First-principles data

Ge31TcTe32 in R3m was studied in r2SCAN+rVV10, where its B_0 equals 38 GPa.

YTiNb2S6 in P6322 was studied in r²SCAN, where its B_0 equals 83 GPa.

Ti3Te2O12 in P321 was studied in r²SCAN, where its B_0 equals 93 GPa.

Within r2SCAN+rVV10, La4Pt2ThTe8 in I-4 is found to have a B_0 of 60 GPa.

CaNiSi in P4/nmm was studied in r²SCAN, where its B_0 equals 68 GPa.

NaCoP in P4/nmm was studied in r²SCAN, where its B_0 equals 62 GPa.

MgTi3CN3 in Pm-3m was studied in r²SCAN, where its B_0 equals 263 GPa.

Fe6Ru7Ga in R-3 was studied in r²SCAN, where its B_0 equals 232 GPa.

Ru8Te13S3 in R3 was studied in r2SCAN+rVV10, where its B_0 equals 130 GPa.

CsB4CN3 in P63/mmc was studied in r²SCAN, where its B_0 equals 89 GPa.

Within r²SCAN, Ca2Hf2ZrC3O2 in I4/mmm is found to have a B_0 of 174 GPa.

SnB2O5 in P21/c was studied in r²SCAN, where its B_0 equals 212 GPa.

YHfAg6 in P4mm was studied in r²SCAN, where its B_0 equals 100 GPa.

Within r2SCAN+U, A-site-ordered perovskite LaCu3Fe4O12 is found to have a B_0 of 206 GPa. Experiment gives it a bulk modulus of 133 GPa (volume against hydrostatic pressure).

Within r2SCAN+U, V13O16 in I-42m is found to have a B_0 of 178 GPa.

Within r²SCAN, BaTaF6 in R-3 is found to have a B_0 of 36 GPa.

Within r²SCAN, Zr2ZnGa5 in I4/mmm is found to have a B_0 of 109 GPa.

La4AgCu3O4Se4 in P-42m was studied in r²SCAN, where its B_0 equals 80 GPa.

Within r2SCAN+rVV10, LiGdZn2N16H32Cl8 in P2/m is found to have a B_0 of 29 GPa.

Y2Ru2In in P4/mbm was studied in r²SCAN, where its B_0 equals 103 GPa.

Within r2SCAN+rVV10, Li3TaTe4 in P-43m is found to have a B_0 of 9 GPa.

Within r²SCAN, NiRh2 in P63/mmc is found to have a B_0 of 235 GPa.

Within r²SCAN, Mn3Pt4Al in I4/mmm is found to have a B_0 of 186 GPa.

Within r²SCAN, Pt10Au5B2 in P31m is found to have a B_0 of 216 GPa.

Ruddlesden–Popper Rb2La2Ti3O10 was studied in r2SCAN+U+rVV10, where its B_0 equals 113 GPa.

Ba2Sr2ZrW3O6N6 in Cc was studied in r2SCAN+rVV10, where its B_0 equals 139 GPa.

RbCuGeS3 in C2/c was studied in r²SCAN, where its B_0 equals 34 GPa.

AlZr3Ge2Se3 in Pmmn was studied in r²SCAN, where its B_0 equals 112 GPa.

Within r2SCAN+rVV10, Ti4WO11 in P21/m is found to have a B_0 of 126 GPa.

CaFe3B2 in P6/mmm was studied in r²SCAN, where its B_0 equals 140 GPa.

Within r2SCAN+rVV10, Tl2Pb2Te3 in R-3m is found to have a B_0 of 32 GPa.

TiW5Ge2 in Pmma was studied in r²SCAN, where its B_0 equals 228 GPa.